Computed values

With Stillinger-Weber (force field), we obtain for Hg4SSeTe2 (Pm) (remark: without LO-TO splitting) a highest Γ-point phonon frequency of 320 cm⁻¹.
Calculations on SnO2 (tin dioxide) (P4_2/nmc) with revPBE (remark: without LO-TO splitting) yield a highest Γ-point phonon frequency of 672 cm⁻¹. As measured, SnO2 (rutile, P42/mnm) has a highest zone-centre phonon of 779.5 cm⁻¹ (powder, 80 K, Raman spectroscopy).
Calculations on NiAuSi4 (P4/mmm) with DFT (PBE) (remark: without LO-TO splitting) yield a highest Γ-point phonon frequency of 331 cm⁻¹.
Calculations on ordered Si0.5Ge0.5 (P3m1) (+0.75% [0001] uniaxial strain) with GFN1-xTB (tight binding) (remark: without LO-TO splitting) yield a highest Γ-point phonon frequency of 423 cm⁻¹. In the lab, Si0.5Ge0.5 (diamond-type random alloy, Fd-3m) shows a highest zone-centre phonon of 490 cm⁻¹ (film, 300 K, Raman scattering).
Calculations on Sr2HfPbO6 (C2/m) with MACE-MPA-0 (machine-learned potential) (remark: without LO-TO splitting) yield a highest Γ-point phonon frequency of 708 cm⁻¹.
Calculations on Mg2HgPAs (P3m1) with PET-OMAD-S (machine-learned potential) (remark: without LO-TO splitting) yield a highest Γ-point phonon frequency of 284 cm⁻¹.
Calculations on InAl2AsSb2 (Cm) with MACE-MPA-0 (machine-learned potential) (remark: without LO-TO splitting) yield a highest Γ-point phonon frequency of 313 cm⁻¹.
Calculations on Ni3O4 spinel (+1% (001) biaxial strain) with PET-OMat-S (machine-learned potential) (remark: without LO-TO splitting) yield a highest Γ-point phonon frequency of 560 cm⁻¹.
With DFT (PBEsol), we obtain for ordered In0.75Al0.25 (P4/mmm) (remark: without LO-TO splitting) a highest Γ-point phonon frequency of 192 cm⁻¹.
Calculations on ordered Ge0.25Si0.75 (P3m1) (at p = 2 GPa) with GFN1-xTB (tight binding) (remark: without LO-TO splitting) yield a highest Γ-point phonon frequency of 464 cm⁻¹. When Ge0.25Si0.75 (diamond-type random alloy, Fd-3m) is measured, the highest zone-centre phonon is 502 cm⁻¹ (film, 300 K, Raman scattering).
With MACE-MPA-0 (machine-learned potential), we obtain for PbSnSe2 (R-3m) (keeping the PbSnS2 lattice) (remark: without LO-TO splitting) a highest Γ-point phonon frequency of 155 cm⁻¹.
Calculations on NiTi2 (Fm-3m) with DFT (PBEsol) (remark: without LO-TO splitting) yield a highest Γ-point phonon frequency of 259 cm⁻¹.